First-principles data

According to r2SCAN, HfO2 (space group Pca21) (+2% biaxial strain in the (100) plane) has a lattice parameter a of 5.178 Å, a unit cell dimension b of 5.131 Å, a unit-cell parameter c of 5.161 Å, a volumetric mass density of 10.20 g/cm³, a mean NN distance of 2.083 Å and a shortest Hf–neighbor distance in the first coordination shell of 2.055 Å. Measurements on unstrained HfO2 (tetragonal, P42/nmc) find a density of 10.01 g/cm³ (high-temperature phase).

At the r2SCAN level, Al2B3N4P (space group Imm2, orthorhombic) shows a lattice parameter a of 2.898 Å, a unit cell dimension b of 2.905 Å, a unit-cell parameter c of 20.86 Å, a volumetric mass density of 3.279 g/cm³ and a mean NN distance of 1.753 Å.

According to r2SCAN, MgAl2SnO6 (space group R3, rhombohedral) (+1% (0001) biaxial strain) has a lattice parameter a of 5.061 Å, a unit-cell parameter c of 13.32 Å, a volumetric mass density of 4.940 g/cm³, a mean NN distance of 1.912 Å, a shortest Mg–neighbor distance in the first coordination shell of 2.050 Å and a maximum distance from Mg to its first-shell neighbors of 2.155 Å.

According to PBEsol, V6Al2C (space group Immm, orthorhombic) has a lattice parameter a of 5.636 Å, a unit cell dimension b of 5.867 Å, a unit-cell parameter c of 6.903 Å, a volumetric mass density of 5.407 g/cm³ and a mean NN distance of 2.148 Å.

According to r2SCAN, AgPbTeF (space group P4/nmm, tetragonal) (P = 6 GPa) has a lattice parameter a of 4.189 Å, a unit-cell parameter c of 9.458 Å, a volumetric mass density of 9.239 g/cm³, a mean NN distance of 2.687 Å, a shortest F–neighbor distance in the first coordination shell of 2.524 Å and a maximum distance from F to its first-shell neighbors of 2.524 Å.

According to r2SCAN, PbGe (space group Cm, monoclinic) (P = 3 GPa) has a lattice parameter a of 14.62 Å, a unit cell dimension b of 4.237 Å, a unit-cell parameter c of 6.379 Å, a volumetric mass density of 7.813 g/cm³, a mean NN distance of 2.570 Å and a ⟨dNN⟩ (Pb site, 4-fold coordination) of 2.812 Å.

According to r2SCAN, InGa2NSb2 (space group Cm) has a lattice parameter a of 13.52 Å, a unit cell dimension b of 3.971 Å, a unit-cell parameter c of 5.728 Å, a volumetric mass density of 6.057 g/cm³, a mean NN distance of 2.253 Å and a lattice parameter β (conventional cell) of 114.1 deg.

According to r2SCAN, Al2AsSb (space group Pmn21) (at 4.5 GPa) has a lattice parameter a of 4.095 Å, a unit cell dimension b of 7.105 Å, a unit-cell parameter c of 6.731 Å, a volumetric mass density of 4.251 g/cm³, a mean NN distance of 2.465 Å and a shortest Sb–neighbor distance in the first coordination shell of 2.582 Å.

According to r2SCAN, Ti3MoIr2 (space group Cmmm, orthorhombic) (+1% (001) biaxial strain) has a lattice parameter a of 4.443 Å, a unit cell dimension b of 13.28 Å, a unit-cell parameter c of 3.077 Å, a volumetric mass density of 11.41 g/cm³, a mean NN distance of 2.680 Å and a shortest Ti–neighbor distance in the first coordination shell of 2.657 Å.

At the r2SCAN level, cubic perovskite RbZnF3 (space group Pm-3m) shows a lattice parameter a of 4.112 Å, a volumetric mass density of 4.964 g/cm³, a mean NN distance of 2.226 Å and an average nearest-neighbor distance around Rb (CN = 12) of 2.908 Å. Experiment gives it a = 4.11 Å (cubic perovskite, low-temperature phase).

At the r2SCAN level, PtPd (space group Pmmn, orthorhombic) shows a lattice parameter a of 2.768 Å, a unit cell dimension b of 3.926 Å, a unit-cell parameter c of 5.563 Å, a volumetric mass density of 16.56 g/cm³ and a mean NN distance of 2.768 Å.

According to r2SCAN, Ca2MnN2 (space group C2/m) has a lattice parameter a of 10.89 Å, a unit cell dimension b of 4.990 Å, a unit-cell parameter c of 6.556 Å, a volumetric mass density of 3.474 g/cm³, a mean NN distance of 2.056 Å and a lattice parameter β (conventional cell) of 118.9 deg.

At the r2SCAN level, Sc2As (space group P4/nmm, tetragonal) shows a lattice parameter a of 3.987 Å, a unit-cell parameter c of 7.474 Å, a volumetric mass density of 4.607 g/cm³ and a mean NN distance of 2.777 Å.

At the r2SCAN level, Ta3IrNi2 (space group P4/mmm, tetragonal) shows a lattice parameter a of 2.812 Å, a unit-cell parameter c of 11.16 Å, a volumetric mass density of 16.05 g/cm³, a mean NN distance of 2.706 Å and an average nearest-neighbor distance around Ta (CN = 12) of 2.752 Å.

At the r2SCAN level, YScO2 (space group R-3m, rhombohedral) shows a lattice parameter a of 3.559 Å, a unit-cell parameter c of 18.28 Å, a volumetric mass density of 4.121 g/cm³, a mean NN distance of 2.085 Å and an average nearest-neighbor distance around Y (CN = 6) of 2.300 Å.

According to r2SCAN, Fe2Co (space group P-3m1, trigonal) (-3% (0001) biaxial strain) has a lattice parameter a of 3.889 Å, a unit-cell parameter c of 5.019 Å, a volumetric mass density of 8.620 g/cm³, a mean NN distance of 2.395 Å, a shortest Fe–neighbor distance in the first coordination shell of 2.395 Å and a maximum distance from Fe to its first-shell neighbors of 2.514 Å.

According to r2SCAN, AgHg2InSe4 (space group I-42m, tetragonal) (-2% (001) biaxial strain) has a lattice parameter a of 6.045 Å, a unit-cell parameter c of 12.49 Å, a volumetric mass density of 6.842 g/cm³, a mean NN distance of 2.627 Å, a shortest Ag–neighbor distance in the first coordination shell of 2.632 Å and a maximum distance from Ag to its first-shell neighbors of 2.632 Å.

According to r2SCAN, TiV2 (space group I4/mmm, tetragonal) has a lattice parameter a of 3.069 Å, a unit-cell parameter c of 9.298 Å, a volumetric mass density of 5.678 g/cm³ and a mean NN distance of 2.581 Å.

According to HSE06, Ag2ZnSiO4 (space group Pc, monoclinic) has a lattice parameter a of 5.467 Å, a unit cell dimension b of 5.539 Å, a unit-cell parameter c of 8.811 Å, a volumetric mass density of 5.873 g/cm³, a mean NN distance of 1.854 Å and a lattice parameter β (conventional cell) of 127.7 deg. As measured, it has a = 5.42 Å (powder X-ray diffraction, on the paper's own axes).

At the r2SCAN level, GaB2N2P (space group I-4m2, tetragonal) (-1.5% (110) biaxial strain) shows a lattice parameter a of 2.984 Å, a unit-cell parameter c of 12.74 Å, a volumetric mass density of 4.402 g/cm³, a mean NN distance of 1.771 Å, a shortest B–neighbor distance in the first coordination shell of 1.706 Å and a maximum distance from B to its first-shell neighbors of 1.895 Å.

At the r2SCAN level, PbGe3C2 (space group P3m1, trigonal) (P = 5 GPa) shows a lattice parameter a of 3.608 Å, a unit-cell parameter c of 9.043 Å, a volumetric mass density of 7.314 g/cm³, a mean NN distance of 2.035 Å and a ⟨dNN⟩ (Pb site, 3-fold coordination) of 2.256 Å.

According to rVV10, WPtMo2S8 (space group P-6m2, hexagonal) has a lattice parameter a of 3.259 Å, a unit-cell parameter c of 24.70 Å, a volumetric mass density of 6.048 g/cm³ and a mean NN distance of 2.449 Å.

According to r2SCAN, marcasite-type iron diselenide (space group Pnnm, orthorhombic) has a lattice parameter a of 4.782 Å, a unit cell dimension b of 5.759 Å, a unit-cell parameter c of 3.583 Å, a volumetric mass density of 7.197 g/cm³, a mean NN distance of 2.361 Å and a shortest Se–neighbor distance in the first coordination shell of 2.361 Å. When FeSe2 (Pnnm) is measured, a = 4.801, b = 5.787, c = 3.586 Å (single crystal, on the paper's own axes) and the density is 7.134 g/cm³ (ferroselite, 298 K, X-ray cell volume).

At the r2SCAN level, δ-Pd2Al3 (+1% (11-20) biaxial strain) shows a lattice parameter a of 4.234 Å, a unit-cell parameter c of 5.227 Å, a volumetric mass density of 6.066 g/cm³, a mean NN distance of 2.553 Å, a shortest Pd–neighbor distance in the first coordination shell of 2.551 Å and a maximum distance from Pd to its first-shell neighbors of 2.958 Å. When unstrained Pd2Al3 (P-3m1) is measured, the density is 6.132 g/cm³ (X-ray). When unstrained Pd2Al3 (hexagonal, P-3m1) is measured, a = 4.216, c = 5.166 Å (X-ray diffraction).

At the PBEsol level, Zn3S2Se (space group P3m1, trigonal) shows a lattice parameter a of 3.854 Å, a unit-cell parameter c of 9.450 Å, a volumetric mass density of 4.633 g/cm³, a mean NN distance of 2.337 Å, a shortest Se–neighbor distance in the first coordination shell of 2.402 Å and a maximum distance from Se to its first-shell neighbors of 2.439 Å.

At the r2SCAN level, HfPt2Ga (space group P6_3/mmc, hexagonal) (-0.75% (11-20) biaxial strain) shows a lattice parameter a of 4.255 Å, a unit-cell parameter c of 8.542 Å, a volumetric mass density of 15.71 g/cm³, a mean NN distance of 2.626 Å, a shortest Hf–neighbor distance in the first coordination shell of 2.820 Å and a maximum distance from Hf to its first-shell neighbors of 3.273 Å.

According to r2SCAN, orthorhombic copper zinc silicon sulfide (P = 10 GPa) has a lattice parameter a of 7.072 Å, a unit cell dimension b of 6.196 Å, a unit-cell parameter c of 5.961 Å, a volumetric mass density of 4.435 g/cm³, a mean NN distance of 2.144 Å and a shortest Cu–neighbor distance in the first coordination shell of 2.193 Å. In experiments on Cu2ZnSiS4 (orthorhombic, Pmn21) at ambient pressure, the density is 3.964 g/cm³ (calculated from X-ray cell). In experiments on Cu2ZnSiS4 (Pmn21), a = 7.437, b = 6.4, c = 6.139 Å (single crystal, 296 K, single-crystal X-ray diffraction, on the paper's own axes).

According to r2SCAN, InAlN2 (space group Pmc2_1, orthorhombic) (-1.6% (010) biaxial strain) has a lattice parameter a of 3.241 Å, a unit cell dimension b of 5.843 Å, a unit-cell parameter c of 5.288 Å, a volumetric mass density of 5.630 g/cm³, a mean NN distance of 1.944 Å and a shortest In–neighbor distance in the first coordination shell of 2.122 Å.

According to r2SCAN, ScInAl2N4 (space group P2/m, monoclinic) has a lattice parameter a of 5.258 Å, a unit cell dimension b of 3.062 Å, a unit-cell parameter c of 5.333 Å, a volumetric mass density of 5.524 g/cm³, a mean NN distance of 2.112 Å and a lattice parameter β (conventional cell) of 109.2 deg.

At the HSE06 level, WO3 (space group Pbcn) shows a lattice parameter a of 7.561 Å, a unit cell dimension b of 7.731 Å, a unit-cell parameter c of 7.556 Å and a volumetric mass density of 6.973 g/cm³. As measured, it has a density of 7.16 g/cm³ (rhombic).

At the HSE06 level, Mg3ZnSe2Te2 (space group R3m) shows a lattice parameter a of 4.334 Å, a unit-cell parameter c of 42.49 Å, a volumetric mass density of 3.974 g/cm³ and a mean NN distance of 2.615 Å.

According to r2SCAN, MgLaScPt2 (space group F222, orthorhombic) has a lattice parameter a of 5.968 Å, a unit cell dimension b of 5.974 Å, a unit-cell parameter c of 12.30 Å, a volumetric mass density of 9.059 g/cm³, a mean NN distance of 2.827 Å and an average nearest-neighbor distance around La (CN = 8) of 3.287 Å.